Calculated properties

PBE0@PBE run on As1 I1 S1 (Pnma, no. 62), +2% equibiaxial strain in (001), other strain components zero finished: calculated direct band gap = 2.986 eV
HSEsol run on Ta2NbVO10 (Pm) finished: calculated direct band gap = 3.124 eV
HSE06@PBE run on Bi2Te2Se, sheet finished: calculated direct band gap = 1.684 eV
HSE06@PBE run on Hf1 O6 Pb1 Sn1 Sr1 (Pmmm, no. 47), P = 6 GPa finished: calculated direct band gap = 4.744 eV
GW (G0W0@PBE) run on cubic CaTiO3, P = 16 GPa finished: calculated direct band gap = 3.985 eV [expt.: CaTiO3 (orthorhombic perovskite, Pnma) at ambient pressure: smallest direct gap = 3.5 eV (Gamma-Gamma, approximate)]
hybrid DFT (HSE06) run on Pt1 Si1 Ti1 (F-43m, no. 216) finished: calculated direct band gap = 2.727 eV
hybrid DFT (HSE06) run on Cs2SnGeBr3Cl3 (Pmmm) finished: calculated direct band gap = 0.447 eV
PW91 run on monoclinic HfO2 finished: calculated direct band gap = 4.088 eV [expt.: smallest direct gap = 5.61 eV (monoclinic, powder, 300 K, diffuse reflectance)]
DFT-PBE run on Al1 Ga1 Sb2 (R3m, no. 160) finished: calculated direct band gap = 0.151 eV
HSE06@PBE run on Ga1 In1 O3 (Cm, no. 8), +1.6% uniaxial strain parallel to [001] finished: calculated direct band gap = 2.797 eV [expt.: unstrained Ga1 In1 O3 (β-Ga2O3 type, C2/m): band gap = 3.3 eV (approximate)]
PBE+D3(BJ) run on WMo3S6Se2 (P-6m2), +2.25% uniaxial strain along [11-20] finished: calculated direct band gap = 0.714 eV
RPBE run on K1 Li1 O6 Ta2 (R3, no. 146), P = 1.5 GPa finished: calculated direct band gap = 2.795 eV
HSE06@PBE run on As2 B3 P1 (Imm2, no. 44), +1.6% (100) biaxial strain finished: calculated direct band gap = 2.517 eV
DFT (LDA) run on B2 La1 O6 Sc1 (R-3, no. 148) finished: calculated direct band gap = 4.617 eV
DFT (LDA) run on CdI2-type SnSe2, +1% uniaxial strain parallel to [11-20] (remark: doubtful: the gap is so narrow that the bands may be crossed or inverted) finished: calculated direct band gap = 0.594 eV [expt.: unstrained SnSe2 (CdI2 type, P-3m1): smallest direct gap = 1.62 eV (single crystal, 300 K, forbidden direct transitions, optical absorption edge)]
hybrid DFT (HSE06) run on Al2 N3 Sc1 (P-3m1, no. 164) finished: calculated direct band gap = 3.808 eV